Q: What does hybrid DFT (HSE06) give for half-Heusler NbIrGe?
A: The atomic volume is 17.7 Å3/atom.
Experiment gives NbIrGe (Pnma) a volume of 15.52 Å³/atom (diffraction).

Task: estimate the DFT (r2SCAN) result for the Ta-Ni compound TaNi7 [I4/mmm] (in the TaPd7 lattice).
Answer: D(E) averaged from about 0.2 eV below to about 0.2 eV above EF 1.264 states/eV per atom, spin polarisation in the vicinity of the Fermi level -62.64 % and largest single-site spin moment (m_max) 0.907 μ_B

Task: estimate the HSE06+D3(BJ) result for C6H3I2NO3 [P-1] (remark: doubtful: it includes the strain energy of another functional's geometry).
Answer: formation energy per atom -0.15 eV per atom

Task: estimate the hybrid DFT (HSE06) result for Ir2NiAg3 [C2/m].
Answer: atomic volume 15.0 Å3/atom

Task: estimate the vdW-DF result for Ga3 Ir1 Sc1 Sn2 Y2 [Amm2] (remark: doubtful: it includes the strain energy of another functional's geometry).
Answer: formation energy per atom -0.61 eV per atom

Q: What does DFT-PBEsol give for Mg1 Pb1 Se1 Te1 [Pmm2]?
A: The formation energy per atom is -0.65 eV per atom.

Task: estimate the EAM (force field) result for the Mg-Pt-Al compound Mg2PtAl [P6_3/mmc].
Answer: incompressibility 52 GPa

Task: estimate the DFT (LDA) result for C12H12Br4CuN2 [P-1] (+1.6% biaxial strain in the (100) plane) (remark: doubtful: a missing or small moment may come from starting with too little spin, or none).
Answer: D(E) averaged from about 0.4 eV below to about 0.4 eV above EF 0.098 states/eV per atom

Q: What does r²SCAN+D3(BJ) give for the bismuth sulfide Bi3S4 [R-3m] (ε_biax = +1.6% in the (0001) plane, all other strains zero)?
A: The average nearest-neighbor distance is 2.800 angstrom, the min. Bi–1NN distance is 2.742 angstrom and the longest Bi bond length in the first coordination shell is 2.877 angstrom.

Q: What does DFT-PBEsol give for As2 Ga3 Sb1 [I-4m2]?
A: The frequency of the lowest Γ-point optical mode (negative values denote imaginary frequencies) is 53.19 cm-1.

Q: What does DFT (r2SCAN) give for HgS (mercury sulfide) [R3m] (in the CdS lattice)?
A: The incompressibility is 66 GPa.
When unstrained HgS (cinnabar, P3121) is measured, the bulk modulus is 19.4 GPa (powder, compressibility data).

Q: What does DFT (r2SCAN) give for the Pt-Sn compound PtSn4 [Ccce] ([010], [001] shear strain component = +1.5%)?
A: The average nearest-neighbor distance is 2.801 angstrom, the min. Pt–1NN distance is 2.800 angstrom and the longest Pt bond length in the first coordination shell is 2.821 angstrom.